DFT results

At the a calculation of effective masses (r2SCAN on HSE06's structure, without spin-orbit coupling) level, BaSrBiTaO$_{6}$ (space group R3, #146) shows an averaged hole mass from the r2SCAN meta-GGA of 0.62 m0, an electron DOS mass of 2.12 m0, a smallest principal value of the conduction-band effective mass tensor of 0.71 m0, a maximum directional electron effective mass of 0.80 m0, a vertical energy gap from the conduction band edge to the next band up of 0.58 eV and a valence-band DOS effective mass of 1.48 m0.

At the HSE06 with spin-orbit coupling level, Ga$_{3}$Sb$_{2}$HTe (space group Cmc2$_{1}$, #36) shows a valley splitting Δ$_{v}$ of the valence band edge at the HSE06 level of 0.000 meV and a direct–fundamental bandgap difference ΔE$_{g}$ in HSE06 with SOC of 0.25 eV.

According to linear response in PBEsol, La$_{2}$GaAl$_{2}$Sn (space group Imm2, #44) has an EPC constant λ of 0.43.

According to phonons alone in PBEsol, at 300 K, ThB2C (space group Pmma) has an electron mean free path at 300 K of 14.8 nm.

At the r2SCAN level, SnTaN$_{3}$ (space group Cc, #9) shows a ρ$_{calc}$ of 6.02 g cm⁻³, a formation energy with respect to competing phases of 337 meV atom⁻¹ and an E$_{coh}$ per atom of 5.46 eV atom⁻¹.

According to r2SCAN, K2LiGaF6 (space group Fm-3m) (remark: without LO-TO splitting) has a highest Γ-point phonon frequency of 542 cm^-1.

According to Boltzmann equation in PET-OMAD (on a structure that the potential relaxed and DFT didn't), CdZrTeO$_{6}$ (space group P312, #149) (temperature: 300) has a mean LTC at 300 K (phonon Boltzmann equation, machine-learned force field) of 3.60 W/m-K, a lattice thermal conductivity along the most conductive direction at 300 K from the Boltzmann transport equation with a machine-learned potential of 3.90 W/m-K, a Boltzmann-transport lattice thermal conductivity κ$_{l}$ along the poorest-conducting direction at 300 K from a machine-learned force field of 2.90 W/m-K, a κ$_{ph}$ anisotropy ratio (max/min, 300 K, MLFF + BTE) of 1.37, an isotropic average of κ$_{l}$ at 300 K in the absence of isotopic disorder (MLFF-based Boltzmann transport calculation) of 3.60 W/m-K and a phonon ⟨Γ/ω⟩ at 300 K (MLIP, BTE) of 2.0 %.

According to r2SCAN+D4, As2O3Te2Cl8 (space group P-43m) has a formation energy of -0.9 eV atom⁻¹.

At the PBEsol level, Al$_{2}$SnTe$_{4}$ (space group R-3m, #166) shows a cell volume per atom of 33 Å3/atom.

According to r2SCAN, Zn2(TeO3)Cl2 (space group P21/c) has a high-frequency dielectric constant ε$_{∞}$ of 3.30.

At the r2SCAN level, Ba3Rh4 (space group Immm) shows a cell volume per atom of 28 Å3/atom.

According to r2SCAN, Lu2Sn2O7 (space group Fd-3m) has a net magnetic moment μ of 0.0 μB per atom.

At the r2SCAN+rVV10 level, V$_{4}$WRu$_{3}$ (space group Im-3m, #229) shows a frequency of the highest vanadium-51 nuclear quadrupole resonance (NQR) line of 0.52 MHz.

According to r2SCAN, CaRuRhP$_{2}$ (space group P4/nmm, #129) (remark: the magnetic order is undecided) has a highest magnetic moment on any atom of 0.31 Bohr magnetons, a magnetization of 0.06 T, an absolute DOS spin polarization at E$_{F}$ of 29 % and an E(lowest non-FM order) − E(FM) of 0.0 meV per magnetic atom.

At the r2SCAN level, CsCuSe (space group Cmcm, #63) shows a net magnetic moment μ of 0.0 μB per atom.

According to G0W0@r2SCAN, beta-SeO$_{2}$ (space group Pmc2$_{1}$, #26) has a calculated difference between the direct and fundamental G0W0 band gaps without excitonic effects of 0.25 eV.

According to HSE06, SnGeF4 (space group C2) has a calculated bandgap of 4.6 eV.

At the harmonic phonons in HSE06 (as a correction to r2SCAN's) level, KCuS$_{2}$ (space group Cmcm, #63) (element: Cu) shows a HSE06 rms displacement of Cu along one axis at 0 K of 0.0497 angstrom and a HSE06 rms displacement of Cu along one axis at 298 K of 0.145 angstrom.

According to r2SCAN with spin-orbit coupling, ordered PtSe$_{0.25}$S$_{0.75}$ (space group P-4m2, #115) has a r2SCAN VBM valley splitting of 0.000 meV.

According to r2SCAN+rVV10, Tl$_{4}$TiS$_{4}$ (space group P-1, #2) has a formation energy of -0.8 eV atom⁻¹.

According to PBEsol, MgPb$_{2}$H (space group P4/nmm, #129) has an electrical resistivity at 300 K of 28 uOhm cm.

According to r2SCAN, HfS$_{2}$ (space group I4$_{1}$/amd, #141) has a high-frequency dielectric constant ε$_{∞}$ of 8.52. Experimentally, HfS2 (P-3m1) has an electronic permittivity of 6.2 (in the basal plane).

According to PBEsol, for the best-conducting or the mean polarisation, BaPd2P2 (space group I4/mmm) (wavelength: 633, thickness: 10) (remark: above a zero of ε1 at 2.07 eV that is too damped to count) has a lowest plasmon energy (best-conducting or mean polarization) of 12.40 eV.

At the the Bethe-Salpeter equation (on r2SCAN's bands) level, Ba2PbO3 (space group C2) shows a BSE binding energy of the lowest singlet exciton of 0.411 eV, an energy separation from S$_{1}$ to the first bright excitonic state of 0.000 meV, a total oscillator strength of the lowest bright exciton of 0.99 per nm³ and an oscillator strength of the first bright exciton along its strongest polarization direction of 3.0 per nm³.

At the PBEsol level, SrSbH (space group P4/nmm) shows a cell volume per atom of 25 Å3/atom.

At the DD-r2SCANH with spin-orbit coupling level, Rb$_{3}$(NO$_{2}$)I$_{2}$ (space group C2, #5) shows a calculated bandgap of 6.3 eV.

According to anisotropic Eliashberg theory in PBEsol, Ta$_{2}$V$_{3}$Os (space group R-3m, #166) has a T$_{c}$ (aniso. Eliashberg) of 0.3 K.

According to PBEsol, quasi-harmonic to first order, ordered Cs$_{0.5}$Li$_{0.5}$Br$_{0.5}$Cl$_{0.5}$ (space group P4/nmm, #129) has a mean linear thermal expansivity at 300 K calculated with the PBEsol functional of 48.7 ×10⁻⁶ K⁻¹, a GGA-PBEsol mean Grüneisen coefficient at 300 K of 1.90 and a PBEsol thermal pressure coefficient at 300 K of 2.47 MPa/K.

According to r2SCAN+rVV10, Ba$_{5}$Hf$_{5}$Ge$_{2}$S$_{19}$ (space group P2$_{1}$, #4) has a ρ$_{calc}$ of 5.23 g cm⁻³ and an E$_{coh}$ per atom of 5.39 eV atom⁻¹.

At the HSE06 level, SrGa2O4 (space group P6322) shows a net magnetic moment μ of 0.0 μB per atom.

At the r2SCAN, averaged at 300 K level, Cu2HgZrSe4 (space group I-42m) shows an average effective mass of holes of 1.68 m0.

According to HSE06, Na$_{3}$Ag$_{3}$P$_{2}$ (space group R-3m, #166) has a calculated bandgap of 0.8 eV.